| Crystal | Symmetry | Case | Theory | Remark | Result | expt. |
|---|---|---|---|---|---|---|
| W4Co4B2AsP | No. 6 | - | PBE | doubtful: it includes the strain energy of another functional's geometry | E_form -0.28 eV atom⁻¹ | - |
| MgSbSe3 | No. 148 | 2D slab, layer count 1 | PBE+D3(BJ) | - | cleavage energy E_cl 0.36 J/m^2 | - |
| Pb2SSe | No. 166 | - | optB88-vdW | - | calculated smallest valence-to-conduction band gap at the same k-point 0.449 eV | PbS0.5Se0.5 (alloy, Fm-3m): band gap = 0.33 eV (300 K) |
| In5P4Sb | No. 119 | (100) surface plane, slab thickness = 4.3 Å | PBEsol | - | surface energy per unit area 0.51 J/m^2 | - |
| InGaN2 | No. 122 | (110) surface plane, slab thickness = 5.1 Å | PBE0@PBE | - | calculated band gap 2.18 eV | In0.5Ga0.5N (alloy, wurtzite, P63mc): band gap = 1.75 eV (film, 295 K, optical absorption) |
| rock salt TiN | No. 225 | (001) surface plane, slab thickness = 4.2 Å | PET-OMat-S (machine-learned potential) | - | surface energy per unit area 1.21 J/m^2 | - |
| Al2Ni | No. 164 | - | WC | doubtful: it includes the strain energy of another functional's geometry | E_form -0.31 eV atom⁻¹ | - |
| NiAs-type CrSb | - | (10-10) surface plane, slab thickness = 6.7 Å | MACE-MPA-0 (machine-learned potential) | - | surface energy per unit area 0.84 J/m^2 | - |
| Zn3HgS2Te2 | No. 156 | - | Stillinger-Weber (force field) | - | Voigt–Reuss–Hill shear modulus 30.08 GPa; VRH-averaged elastic modulus E 80.19 GPa; elastic constant C11 135.5 GPa; elastic constant C12 68.93 GPa; elastic constant C13 51.28 GPa; elastic constant C33 112.7 GPa | - |
| WS2 | No. 194 | 2D slab, 4L | HSE06@PBE | - | conduction band minimum below the vacuum level 3.74 eV | WS2 (R3m): electron affinity = 3.62 eV (film, 1 layer, inverse photoemission with UPS) |
| LaY3Al4O12 | No. 229 | - | PBEsol | doubtful: the cell and its end members may not have kept one structure | ΔE_mix vs. Pm-3m LaAlO3 and Pm-3m YAlO3 2.873 meV/atom | - |
| PtNiGe2 | No. 26 | (010) surface plane, slab thickness = 11.9 Å | PBEsol | - | density of electronic states g(E) within roughly 0.2 eV on either side of the Fermi level 0.541 states/eV per atom | - |
| Ru2PtNi | No. 47 | (110) surface plane, slab thickness = 8.7 Å | PBEsol | - | surface energy per unit area 2.34 J/m^2 | - |
| CrAsSe4 | No. 10 | 2D slab, layer count 1 | rev-vdW-DF2 | - | density of electronic states g(E) within roughly 0.2 eV on either side of the Fermi level 0.485 states/eV per atom; spin polarisation near the Fermi level 25.85 %; maximum local spin moment 2.348 μ_B | - |
| InGaAl2O6 | No. 8 | - | HSE06 | - | calculated band gap 4.27 eV | - |
| 6H-SiC | - | neutral O interstitial (O_i), supercell of 48 atoms, under carbon-rich conditions | RPBE | doubtful: it includes the strain energy of another functional's geometry | formation enthalpy 1.70 eV | - |
| Na2ZnGeO4 | C2/m | In substituting for Zn, 1 in 4 | PBEsol | doubtful: it includes the strain energy of another functional's geometry | substitution energy 1.28 eV | - |
| alpha-ZrNI | Pmmn | - | PBE+D3(BJ) | - | atomic volume 23.9 Å3/atom | - |
| Mg2Cd4Se3Te3 | P3m1 | Ga substituting for Cd (site 2 of 4), 1 in 12 | PBE | doubtful: it includes the strain energy of another functional's geometry | substitution energy 0.86 eV | - |
| ZrGeTe | P4/nmm | Hf substituting for Zr, 6.25% Hf | PBEsol | - | cell length a 3.865 Å; lattice constant c 8.454 Å; mean dopant–neighbour distance over the 9 closest atoms 2.919 Å; per-atom volume change ΔV/V_0 -0.133 % | - |
| GeSiCSn | No. 156 | Sb replacing Sn (Sb_Sn), 1 of 9 replaced | PBE+D3 | - | density of electronic states g(E) within roughly 0.4 eV on either side of the Fermi level 0.123 states/eV per atom | - |
| NiSnBr6 | R3 | sheet, 1 layer | HSEsol | - | net magnetization 0.25 μB per atom | - |
| NbC | No. 194 | (10-10) surface plane, slab thickness = 5.4 Å | PET-MAD-S 1.6 (machine-learned potential) | - | surface energy per unit area 2.72 J/m^2 | NbC (Fm-3m): mean surface energy = 2.35 J/m² |
| Pb8Se3STe4 | No. 139 | - | HSE06 | doubtful: it includes the strain energy of another functional's geometry | ΔE_mix vs. P4/mmm Pb2SeTe and P4/mmm Pb2STe -0.343 meV/atom | - |